First-principles data

orthorhombic In2O3 (indium oxide) (Pbcn) by r²SCAN => volume 12.3 Å³/atom; vs expt.: In2O3 (R-3c): volume 12.61 Å³/atom (diffraction)
Ba6SrNi2W3O18 (P-3m1) by r²SCAN => volume 14.1 Å³/atom